First-principles data

GaBAs<sub>2</sub> in P-4m2 / DFT (LDA) / volume per atom: 17.5 A^3/atom
AlB2-type TiB<sub>2</sub>, (0001)-plane biaxial strain: -4.5% / DFT-r2SCAN / volume per atom: 7.9 A^3/atom [experimental value: unstrained TiB2 (P6/mmm): volume 8.59 Å³/atom (diffraction)]
CaMg<sub>2</sub>N<sub>2</sub> in P-3m1, (0001)-plane biaxial strain: -2.4% / PET-OMat-S+D3(BJ) (machine-learned potential) / volume per atom: 12.5 A^3/atom
MoAl<sub>2</sub> in P6/mmm / DFT-PBE / volume per atom: 15.2 A^3/atom
Nb in Im-3m / DFT-PBE / volume per atom: 18.1 A^3/atom [experimental value: volume 18.07 Å³/atom (diffraction)]
magnesite (MgCO<sub>3</sub>) in R-3c, (0001)-plane biaxial strain: +0.5% / DFT-PBEsol / volume per atom: 9.3 A^3/atom [experimental value: unstrained MgCO3 (R-3c): volume 9.32 Å³/atom (diffraction)]
TaHfC<sub>2</sub> in P4/mmm / DFT-PBE / volume per atom: 11.7 A^3/atom
BeZnS<sub>2</sub> in P3m1, (0001)-plane biaxial strain: +3% / DFT-PBEsol / volume per atom: 17.4 A^3/atom
NbRuN in P4/nmm / PET-OMat-S (machine-learned potential) / volume per atom: 12.3 A^3/atom
wurtzite SiC, (0001)-plane biaxial strain: +3% / EDIP (force field) / volume per atom: 10.8 A^3/atom [experimental value: unstrained SiC (P63mc): volume 10.34 Å³/atom (diffraction)]
B<sub>3</sub>N<sub>2</sub>As in I-4m2, (001)-plane biaxial strain: -1.6% / DFT-PBE / volume per atom: 8.1 A^3/atom
hcp Y / DFT-r2SCAN / volume per atom: 33.5 A^3/atom [experimental value: volume 33.01 Å³/atom (diffraction)]
rock-salt BaTe in Fm-3m, -1% biaxial strain in the (001) plane / DFT-r2SCAN / volume per atom: 43.3 A^3/atom [experimental value: unstrained BaTe (Fm-3m): volume 42.62 Å³/atom (diffraction)]
ZnHg3Te4 in P-43m / DFT-PBE / volume per atom: 34.9 A^3/atom
BaMg2Sb2 in P-3m1 / DFT-PBEsol / volume per atom: 31.6 A^3/atom [experimental value: volume 31.92 Å³/atom (diffraction)]
ordered Cd<sub>0.5</sub>Zn<sub>0.5</sub>O in P-4m2 / DFT-r2SCAN / volume per atom: 13.8 A^3/atom